First-principles data

| formula | space group | system | functional | remark | result | lab value |
|---|---|---|---|---|---|---|
| post-perovskite calcium stannate | - | - | PBEsol+D3 | - | formation energy per atom -2.43 eV atom⁻¹ | - |
| AcCuO6S | P312, #149 | - | SevenNet-l3i5+D3(BJ) (machine-learned potential) | without LO-TO splitting | highest phonon wavenumber at q = 0 (without LO–TO splitting) 700 1/cm | - |
| ZnGa2Te4 (zinc gallium telluride) | R-3m, #166 | - | rVV10 | - | formation energy per atom -0.25 eV atom⁻¹ | - |
| AlAsNSc | R3m, #160 | - | r²SCAN | - | mean atomic volume 17.9 Å3/atom | - |
| BiO6Sr2Ta | Fm-3m, #225 | - | HSE06 | - | mean atomic volume 15.3 Å3/atom | - |
| FIrS | P3m1, #156 | - | PBEsol+D3(BJ)-ATM+SOC | - | electron band mass 1.02 m_e | - |
| AsGa2In2Sb3 | P-4m2, #115 | - | HSEsol | - | mean atomic volume 29.4 Å3/atom | - |
| Br5Ca2ClLi2 | P1, #1 | - | PBEsol | - | formation energy per atom -2.01 eV atom⁻¹ | - |
| Ge6Si3Sn | Cm, #8 | under +1.12% shear between [010] and [100] | HSE06 | - | average nearest-neighbor distance ⟨d_NN⟩ 2.421 Å; d_min(Si–first shell) 2.398 Å; longest Si bond length in the first coordination shell 2.583 Å | - |
| HgPb4S3Se2 | I4mm, #107 | - | rev-vdW-DF2 | - | formation energy per atom -0.50 eV atom⁻¹ | - |
| Co2LiSi | Fm-3m, #225 | - | HSE06 | - | mean atomic volume 9.7 Å3/atom | - |
| WRu2Zn | Fm-3m | at 10 GPa | PET-MAD-S 1.6 (machine-learned potential) | - | lowest zone-centre optic mode frequency (negative when imaginary) 158.5 1/cm | - |
| Ga4NP3 | R3m | - | PBEsol | without LO-TO splitting | highest phonon wavenumber at q = 0 (without LO–TO splitting) 575 1/cm | - |
| As2Mg2Zn | P3m1, #156 | biaxial ε_∥ = -1.5%, (0001) plane | PBEsol | without LO-TO splitting | highest phonon wavenumber at q = 0 (without LO–TO splitting) 310 1/cm | - |
| Al2AuZr | P4/mmm, #123 | - | PBEsol | - | ⟨ρλ⟩ (orientational average) 12.81 10⁻¹⁶ Ω m²; bulk resistivity × MFP, basal plane 13.96 10⁻¹⁶ Ω m²; ρ × λ parallel to the c axis 11.00 10⁻¹⁶ Ω m²; Poisson's ratio (Voigt–Reuss–Hill average) 0.275; polycrystalline P-wave velocity 5.152 km/s; v_t (polycrystal) 2.869 km/s | - |
| BaHfPSb | Cm, #8 | - | HSE06 | - | mean atomic volume 28.2 Å3/atom | - |
| M'-type gadolinium tantalate | - | biaxial ε_∥ = +2%, (001) plane | r²SCAN0 | - | mean atomic volume 12.8 Å3/atom | unstrained GdTaO4 (P2/c): volume 12.61 Å³/atom (diffraction) |
| Ba2ZnTe2F2 | P-4m2 | +3.38% shear strain between [001] and [100] | AK13 | - | mean electronic dielectric constant ε_∞ 4.789; directionally averaged long-wavelength refractive index 2.188 | - |
| TiTaSi | P4/nmm | - | PBEsol+DMFT | - | largest long-lived d-shell local moment in the paramagnetic state 0.131 μ_B; largest instantaneous d-shell moment m_inst 1.627 μ_B; effective mass enhancement 1.118 | - |
| CdTiBr6 | R-3 | - | r²SCAN | - | lowest zone-centre optic mode frequency (negative when imaginary) 38.49 1/cm; mean electronic dielectric constant ε_∞ 5.926; directionally averaged long-wavelength refractive index 2.434 | - |
| CsTaOCl4 | C2 | - | r²SCAN | - | static relative permittivity 6.6 | - |
| AlInSe2SrTe2 | Pnc2, #30 | - | AM05 | doubtful: it includes the strain energy of another functional's geometry | SrInAlTe4–SrInAlSe4 mixing energy (P4/nbm endmembers as reference) 17.18 meV atom⁻¹ | - |
| La2SeF2Cl2 | R-3m | -2.4% uniaxial strain along [1-100] | r²SCAN+D3(BJ) | - | unit-cell edge length c 31.38 Å; calculated density 4.921 g/cm³; average nearest-neighbor distance ⟨d_NN⟩ 2.642 Å; d_min(La–first shell) 2.375 Å; longest La bond length in the first coordination shell 2.421 Å; mean strain normal to the load axis 0.892 % | - |
| YSeF (yttrium fluoroselenide) | P63/mmc, #194 | - | PBEsol | - | lowest zone-centre optic mode frequency (negative when imaginary) 101.6 1/cm; lattice thermal conductivity (κ_xx + κ_yy + κ_zz)/3 at 300 K 5.196 W/(m·K); lattice thermal conductivity κ_⊥ (normal to c) at 300 K 5.064 W/(m·K); c-axis lattice thermal conductivity at 300 K 5.460 W/(m·K); mean κ_lat of the monoisotopic crystal at T = 300 K 5.321 W/(m·K) | - |
| TaGe | I41md | on the lattice of TaP | r²SCAN | - | lowest zone-centre optic mode frequency (negative when imaginary) 105.6 1/cm | - |
| In8N5P3 | P3m1, #156 | - | PBEsol | - | lowest zone-centre optic mode frequency (negative when imaginary) 27.88 1/cm | - |
| FH4K5 | R-3m, #166 | - | PBEsol | - | computed electronic band gap 3.30 eV | - |
| Li2NaRbSe2 | P4mm, #99 | - | PBEsol | - | static relative permittivity 8.8 | - |
| Ba2CuAg | R3m | - | HSE06 | - | density of states N(E) averaged over approximately E_F ± 0.2 eV 0.593 states/eV per atom; ⟨v_F⟩ 4.367 10⁵ m/s | - |
| AgBiSSe | P3m1, #156 | lattice fixed to that of YAgSeS | r²SCAN+SOC | - | computed electronic band gap 0.19 eV | - |
| BeHgS2 | P-4m2 | - | r²SCAN | doubtful: the cell and its end members may not have kept one structure | BeS–HgS mixing energy (F-43m endmembers as reference) 85.58 meV atom⁻¹ | - |
| wurtzite aluminum arsenide | - | - | HSE06 | - | computed electronic band gap 2.41 eV | AlAs (F-43m): band gap 2.16 eV (approximate) |